Simulation summary

Within HSE, MgSb2As2 (P41212) is found to have a calculated VBM–CBM gap of 0.94 eV.
Within r²SCAN, CsRbZnO2 (C2/m) is found to have a calculated VBM–CBM gap of 2.67 eV.
Within HSE, PbBiVO5 (C2/m) is found to have a calculated VBM–CBM gap of 3.37 eV.
Within HSE, OsZn2H6 (R-3) is found to have a calculated VBM–CBM gap of 4.40 eV.
Li4PbS4 (I-42m) was studied in HSE, where its calculated VBM–CBM gap equals 2.75 eV.
WTeSe (P-3m1) was studied in HSE06+D3, where its calculated VBM–CBM gap equals 0.84 eV.
Within r²SCAN, MgScRhO4 (Imma) is found to have a calculated VBM–CBM gap of 1.38 eV.
Within GW (G₀W₀@r2SCAN), MgAlBO4 (Pnma) (start: r²SCAN) is found to have a calculated VBM–CBM gap of 9.94 eV.
Rb3Cd2Cl7 (I4/mmm) was studied in HSE, where its calculated VBM–CBM gap equals 3.92 eV.
Cs2HfO3 (Cmce) was studied in HSE, where its calculated VBM–CBM gap equals 4.77 eV.
Within HSE, half-Heusler yttrium palladium bismuthide is found to have a calculated VBM–CBM gap of 0.31 eV. When it is measured, the band gap is 0.1 eV (4.6 K, scanning tunnelling spectroscopy).
ZrTi4C5 (I4/m) was studied in r²SCAN, where its calculated VBM–CBM gap equals 0.00 eV.
Within r²SCAN, CaThN2 (I41/amd) is found to have a calculated VBM–CBM gap of 1.28 eV.
Within r²SCAN, sodium hexafluorozirconate (Immm) is found to have a calculated VBM–CBM gap of 6.40 eV.
YRhPb (P-62m) was studied in GGA-PBE, where its calculated VBM–CBM gap equals 0.00 eV.
K3Br2Cl (I4/mmm) was studied in r²SCAN, where its calculated VBM–CBM gap equals 5.21 eV.